Calculations on InGaSb2 [P3m1] with PET-OMat-S (machine-learned potential) yield a volume per atom of 33.4 A^3/atom.
Calculations on rocksalt lithium chloride with GW (G₀W₀@PBE) yield a calculated smallest direct gap of 9.150 eV. In experiments on LiCl (Fm-3m), the band gap is 9.4 eV (rock salt, mostly low-temperature values).
Calculations on trigonal Al2InP2Sb [P3m1] with PBE yield an effective mass of electrons of 0.10 m_0.
With PBE+D3, we obtain for Cu3BiPAs2 [P-6m2] a density of electronic states g(E) within roughly 0.2 eV on either side of the Fermi level of 0.720 states/eV per atom.
Calculations on trigonal Au3CsS2 [P-3m1] with PBEsol yield a volume per atom of 28.5 A^3/atom. Experimentally, Au3CsS2 (P-3m1) has a volume of 28.11 Å³/atom (diffraction).
With PET-OMat-S (machine-learned potential), we obtain for GaAlPN [Pmm2] a volume per atom of 15.5 A^3/atom.
Calculations on a sheet of MoTe2 with PBEsol yield a calculated band gap of 1.18 eV.
With PET-OMAD-S (machine-learned potential), we obtain for monoclinic Zr3Hf5N8 [Cm] a lowest q = 0 optical phonon frequency ν_opt (minus sign if imaginary) of 86.95 cm-1.
With WC, we obtain for cubic HfO2 [Fm-3m] a calculated smallest direct gap of 3.730 eV. Experiment gives HfO2 (phase not stated) a smallest direct gap of 5.9 eV.
Calculations on cubic GaAl3P4 [P-43m] with HSE06@PBE yield a calculated band gap of 2.35 eV.
With PET-OMat-S (machine-learned potential), we obtain for rhombohedral Sc4InN5 [R-3m] a c44 of 106.3 GPa, a Voigt-Reuss-Hill Poisson ratio ν_VRH of 0.227, a polycrystalline longitudinal elastic wave velocity v_l of 8.295 km s⁻¹, a S-wave velocity of the polycrystalline material of 4.929 km s⁻¹ and a Debye characteristic temperature from elastic data of 713.2 K.
Calculations on Al5InGa2Sb2As6 [Pm] with HSEsol yield a calculated smallest direct gap of 1.373 eV.
Calculations on Fe3Se4 [C2/m] (spins ferromagnetic) with PBE yield a magnetic moment per atom of 0.43 μ_B/atom. In the lab, Fe3Se4 (C2/m) shows a saturation moment per atom of 0.1286 μB (powder, experimental value quoted from Lambert-Andron 1969).
With PBE, we obtain for B1 hafnium nitride (ε_biax = +1.5% in the (001) plane) a lowest q = 0 optical phonon frequency ν_opt (minus sign if imaginary) of 436.9 cm-1.
Calculations on wolframite-type ScTaO4 [P2/c] with r2SCAN0 yield a calculated band gap of 6.83 eV.
Calculations on zincblende gallium nitride with PBEsol yield an effective mass of electrons of 0.14 m_0. Measurements on it find an electron mass of 0.15 m_e (zincblende, band edge).
Calculations on B11 AgTi [P4/nmm] (at a pressure of 6 GPa) with PBEsol yield a unit-cell parameter a of 2.828 Å, a length of lattice vector c of 7.929 Å, a mass per unit volume of 8.155 g/cm3, a mean NN distance of 2.781 Å, a d_min(Ti–first shell) of 2.734 Å and a maximum first-shell bond length around titanium of 2.849 Å. In experiments on AgTi (P4/nmm) at ambient pressure, a = 2.903 Å.
Calculations on KBiTe2 [R-3m] (-0.8% biaxial strain in the (0001) plane) with PBE yield an elastic strain energy of 0.725 meV/atom and a mean in-plane stress (negative in compression) of -0.385 GPa.
Calculations on trigonal Al2CuAu [P-3m1] with EAM (force field) yield a c11 of 90.09 GPa, a c12 of 104.7 GPa, a c13 of 85.43 GPa, a c33 of 118.7 GPa and a c44 of 31.14 GPa.
With PBEsol, we obtain for monoclinic Al4Ni3 [C2/m] (ε_biax = +1.2% in the (100) plane) a unit-cell parameter a of 11.10 Å, a unit-cell edge length b of 3.887 Å, a length of lattice vector c of 4.809 Å, a mass per unit volume of 4.786 g/cm3, a mean NN distance of 2.391 Å and a d_min(Ni–first shell) of 2.370 Å.
Calculations on trigonal Al3PAs2 [P3m1] (at a pressure of 1 GPa) with PBEsol yield a calculated smallest direct gap of 2.170 eV.
With PBEsol, we obtain for hexagonal Mn2Th [P6_3/mmc] (ferromagnetic (11-20) planes stacked antiferromagnetically) a density of electronic states g(E) within roughly 0.4 eV on either side of the Fermi level of 1.505 states/eV per atom, a spin polarisation near the Fermi level of 2.65 %, a largest atomic spin magnetic moment of 1.859 Bohr magnetons and an energy referenced to the solution from a ferromagnetic initial guess of 25.49 meV per Mn atom.
Calculations on orthorhombic TiHfPb2O6 [Pmm2] with PBE yield a unit-cell parameter a of 4.054 Å, a unit-cell edge length b of 8.012 Å, a length of lattice vector c of 4.288 Å, a mass per unit volume of 8.786 g/cm3 and a mean NN distance of 2.054 Å.
Calculations on Ge3N4 [P31c] with HSE06@PBE yield a calculated band gap of 3.39 eV.
With GFN1-xTB (tight binding), we obtain for 10H-SiC [P3m1] (at 10 GPa) an effective mass of electrons of 0.59 m_0. Measurements on SiC (alpha, wurtzite, P63mc) at ambient pressure find an electron mass of 0.6 m_e (300 K).
Calculations on trigonal Se [P3221] with HSEsol yield a calculated smallest direct gap of 1.126 eV. Experimentally, it has a smallest direct gap of 1.95 eV (at an unstated temperature).
With PBE, we obtain for Mn3Fe2RuAs3 [Amm2] (+0.8% uniaxial strain along [100]) a magnetic moment per atom of 1.40 μ_B/atom.
With PBEsol, we obtain for trigonal NbTaP2 [P3m1] a mass per unit volume of 7.433 g/cm3, a mean NN distance of 2.401 Å, a unit-cell parameter a of 3.348 Å, a length of lattice vector c of 7.730 Å and an average distance from the P site to its 4 nearest neighbors of 2.419 Å.
Calculations on cubic GaScN2 [Fd-3m] with SevenNet-l3i5 (machine-learned potential) yield an E − E(P4/mmm ordering) of -21.55 meV/atom.
Calculations on tetragonal barium titanate [P4mm] (shear strain of +5.4% between the [110] and [001] directions) with rigid-ion Morse (force field) (remark: doubtful) yield an elastic strain energy of 15.26 meV/atom and a tangential stress of 7.063 GPa.
With LDA, we obtain for trigonal CaH12O6I2 [P321] (lattice parameters set to CaH12O6Br2 values) a calculated smallest direct gap of 4.247 eV.
With GFN1-xTB (tight binding), we obtain for trigonal Ga3InN3Sb [P3m1] (ε_biax = -1.6% in the (0001) plane) an elastic strain energy of 4.649 meV/atom and a mean in-plane stress (negative in compression) of -3.381 GPa.